Computed values

With GGA-PBEsol, we obtain for a (11-20)-oriented ordered HgS0.5Se0.5 surface [P3m1] (4.3 Å thick film) an ionisation energy of 5.5 eV.
With HSE06@PBE, we obtain for the (010) surface of Si2N2O [Cmc21] (8.3 Å film) an ionisation energy of 7.4 eV.
Calculations on the (11-20) surface of InBNAs [R3m] (6.9 Å film) with GGA-PBEsol yield an ionisation energy of 4.8 eV.
Calculations on a (11-20)-oriented GaInPAs surface [R3m] (6.2 Å thick film) with GGA-PBE yield an ionisation energy of 5.1 eV.
With PBEsol+D3(BJ), we obtain for a sheet of orthorhombic Sb2Se3 (2 layers thick) an ionisation energy of 5.1 eV. Measurements on Sb2Se3 (orthorhombic, Pbnm setting, Pnma) find an ionisation energy of 5.13 eV ((100) face, XPS valence band edge and secondary electron cut-off).
With rev-vdW-DF2, we obtain for a sheet of SnPtS2Se2 [C2/m] (2 layers) an ionisation energy of 5.5 eV.
Calculations on a neutral selenium-on-tellurium antisite (site 1 of 2) in a sheet of Al8Te4SeS3 (calculated in a cell of 32 atoms) with r²SCAN (remark: doubtful) yield an ionisation energy of 5.5 eV.
With GGA-PBEsol, we obtain for a (110)-oriented half-Heusler ZnLiN surface (5.2 Å thick film) an ionisation energy of 4.1 eV.
With GGA-PBEsol, we obtain for a (100)-oriented ordered Hf0.5Zr0.5O2 surface [Pmmn] (5.4 Å thick film) an ionisation energy of 4.7 eV.
With GGA-PBEsol, we obtain for a (11-20)-oriented Zn3HgCdS5 surface [R3m] (3.9 Å thick film) an ionisation energy of 6.0 eV.
With HSE06@PBE, we obtain for a (001)-oriented rock-salt GaN surface [Fm-3m] (12.7 Å thick film) an ionisation energy of 5.4 eV. Experimentally, GaN (P63mc) has an ionisation energy of 7.5 eV (p-type; sum of electron affinity and band gap).
Calculations on the (110) surface of zinc-blende GaP [F-43m] (5.8 Å film) with HSE06@PBE yield an ionisation energy of 5.8 eV. In experiments on it, the ionisation energy is 6.01 eV ((110) face).
Calculations on a (100)-oriented ordered Ga0.2Al0.8Sb surface [Imm2] (8.7 Å thick film) with TPSS yield an ionisation energy of 4.8 eV.
Calculations on a sheet of MoWTe3S with LAK (remark: doubtful) yield an ionisation energy of 5.2 eV.
With DFT-LDA, we obtain for the (001) surface plane of TiO2(B) (12.5 Å thick film) an ionisation energy of 7.3 eV. Measurements on TiO2 (P42/mnm) find an ionisation energy of 7.57 eV (single crystal, (001) face, UPS work function plus XPS valence-band edge).
Calculations on a (0001) film of LiNbO3 (about 9 Å thick, with Na for the outermost Li) with DFT-LDA yield an ionisation energy of 5.2 eV.
With GGA-PBEsol, we obtain for the (11-20) surface of wurtzite CdTe [P63mc] (13.8 Å film) an ionisation energy of 5.3 eV. Experimentally, CdTe (phase not stated) has an ionisation energy of 5.78 eV (photothreshold).
Calculations on a (11-20) film of ordered Ga0.6Al0.4Sb (slab thickness ca. 9 Å, Miller indices {110} in the underlying cubic lattice, P substitution at the outermost Sb positions) with HSE06@PBE yield an ionisation energy of 5.3 eV.
Calculations on a sheet of MgBr2 with GGA-PBEsol yield an ionisation energy of 7.3 eV.
With GGA-PBEsol, we obtain for a (11-20)-oriented GeS surface [R3m] (5.6 Å thick film) an ionisation energy of 4.7 eV. Experimentally, GeS (orthorhombic layered, Pnma) has an ionisation energy of 5.74 eV (XPS).
With rev-vdW-DF2, we obtain for a sheet of SnGeSSe [Pmc21] (layer count 1) (remark: doubtful) an ionisation energy of 5.1 eV.
With GGA-PBE, we obtain for a (11-20)-oriented ordered CdS0.5Te0.5 surface [R3m] (8.9 Å thick film) an ionisation energy of 5.6 eV.
Calculations on the (110) surface of Mn2V2O7 [C2/m] (15.0 Å film) with GGA-PBEsol yield an ionisation energy of 5.2 eV. When Mn2V2O7 (phase not stated) is measured, the ionisation energy is 5.5 eV (film, n-type, undoped, UPS).
Calculations on a sheet of ordered GeS0.5Se0.5 [Pmc21] (3 layers thick) with HSE06@PBE (remark: doubtful) yield an ionisation energy of 4.8 eV. In experiments on GeS0.5Se0.5 (alloy, Pnma), the ionisation energy is 5.6 eV (XPS).